First-principles data

Formula; Symmetry; System; Method; Remark; Result; experimental value
BaAu2P4; Fddd; -; r2SCAN's bands fitted to HSE06's (with spin-orbit coupling); -; band gap of the bands used, in HSE06 with spin-orbit coupling 0.75 eV; -
RbCO2N3; Pm; -; a calculation of effective masses (r2SCAN on HSE06's structure, without spin-orbit coupling); or more; hole mass in the heaviest direction 50 mₑ; -
Ga8SiO14; Pmc21; -; an independent-particle absorption spectrum (r2SCAN, shifted to HSE06's gap); -; "calculated height of the onset of absorption above the band gap 0.45 eV; birefringence at 589 nm 0.025; refractive index at 589 nm 1.75"; -
ThTc2Al10; Cmcm; -; r²SCAN; -; "root-mean-square Fermi velocity 2.45 10⁵ m/s; plasma frequency along a 1.95 eV; plasma frequency along b 1.93 eV; plasma frequency along c 2.40 eV"; -
antifluorite beryllium carbide; -; -; r2SCAN+rVV10; -; "lattice thermal conductivity along a at 300 K by the Boltzmann equation in r2SCAN 110.95 W/(m K); lattice thermal conductivity along b at 300 K by the Boltzmann equation in r2SCAN 110.95 W/(m K); lattice thermal conductivity along c at 300 K by the Boltzmann equation in r2SCAN 110.95 W/(m K); free path beyond which half of the heat is carried at 300 K by the Boltzmann equation in r2SCAN 64.0 nm; mean lattice thermal conductivity with one isotope of each element at 300 K by the Boltzmann equation in r2SCAN 112.15 W/(m K); share of the heat-carrying phonons' scattering that is by four-phonon collisions at 300 K by the Boltzmann equation in r2SCAN 7.8 %"; thermal conductivity = 21 W/(m K) (cubic, 293 K), thermal conductivity = 20.9 W/(m K) (cubic)
SbSiTe3; R-3; (0001) facet; r2SCAN+D4; -; ionization potential 4.95 eV; -
Cu6As4S9; P1; -; HSE; -; calculated band gap 1.05 eV; -
Ca2PdGa7; P-4m2; -; GGA-PBEsol; -; "density 5.91 g/cm³; energy above competing phases 32 meV/atom; states at Fermi level 0.31 per eV per atom"; -
barium indate (Ba2In2O5); Ima2; -; r2SCANh; -; volume 16.9 Å³/atom; volume = 16.97 Å³/atom (diffraction)
In3Te2Se2; C2/m; -; G0W0@r2SCAN; -; "lifetime of electrons at 2 eV by G0W0 5.5 fs; inelastic mean free path of electrons at 2 eV by G0W0 2.3 nm; inelastic mean free path of electrons at 5 eV by G0W0 1.71 nm; lifetime of holes at 2 eV by G0W0 7.3 fs; inelastic mean free path of holes at 2 eV by G0W0 3.5 nm"; -
tetradymite-type Bi2Te2Se; R-3m; -; r2SCAN+rVV10; -; formation energy -0.34 eV/atom; formation enthalpy = -102 kJ/mol (at 298 K, by electromotive force measurements)
La2GaP; Cmcm; -; HSE; -; calculated band gap 0.00 eV; -